Computed values

When Ir₂VLi (space group Fm3̄m) is calculated with r²SCAN, the shear modulus is 130 GPa and the Young's modulus is 332 GPa.

We ran r²SCAN on BeW3N6 (space group Pm) and found that its mean atomic volume is 9 A^3/atom.

We ran r²SCAN+rVV10 on BeCa₂N₂ (space group I4/mmm) and found that its formation energy per atom is -1.2 eV/atom.

When a (011) slab of gamma2′-CdAu is calculated with r²SCAN, the γ_surf is 0.7 J/m^2.

In the lab, CrNa2F4 (P21/c) shows a volume of 12.92 Å³/atom (diffraction). We ran r²SCAN+U on CrNa₂F₄ (space group P4/mmm) and found that its mean atomic volume is 14 A^3/atom.

When Sc3C2Cl (space group P63/mmc) is calculated with HSE06, the theoretical electronic band gap is 1.2 eV.

As measured, LaFeO3 (Pnma) has an ordered moment of 4 μB (for Fe, 290 K, neutron powder diffraction). As measured, LaFeO3 (orthoferrite (perovskite), Pnma) has a saturation magnetisation of 0.00829 T (298 K, weak net moment of canted antiferromagnet). When lanthanum iron oxide (LaFeO₃) (space group R3̄) is calculated with r²SCAN+U, the maximum local magnetic moment is 3.98 μB, the μ0M is 0.00 T and the FM stabilisation energy against the most favourable competing order is -22.3 meV per magnetic atom.

When Li2BaCaN2 (space group Pmn21) is calculated with r²SCAN, the net spin moment is 0.0 Bohr magnetons per atom.

When TlMgVO4 (space group R3) is calculated with an optimally tuned hybrid with spin-orbit coupling, the theoretical electronic band gap is 5.2 eV.

When Hg₃Cs₂Te₄ (space group Pbcn) is calculated with r²SCAN+rVV10, the density is 6.73 g cm⁻³, the energy above the lowest-energy combination of other phases is -22 meV atom⁻¹ and the cohesion energy is 2.15 eV/atom.

We ran r²SCAN on TiZrMg₂O₆ (space group R3) and found that its formation energy per atom is -3.3 eV/atom.

We ran HSE06 on AuCuRb₄C₄ (space group R3̄m) and found that its formation energy per atom is 0.2 eV/atom.

When VBr2 (P-3m1) is measured, the formation enthalpy is -87.3 kcal/mol, or -1.26 eV/atom (298 K). We ran r²SCAN+rVV10 on vanadium dibromide (VBr₂) (space group P3̄m1) and found that its formation energy per atom is -1.3 eV/atom.

When InBa₂RbS₄ (space group Ama2) is calculated with r²SCAN, the net spin moment is 0.0 Bohr magnetons per atom.

We ran r²SCAN on HgMg₂Ce (space group P4/nmm) and found that its mean atomic volume is 25 A^3/atom.

We ran GGA-PBE on In₂AuMg₂ (space group I4/mmm) and found that its net spin moment is 0.0 Bohr magnetons per atom.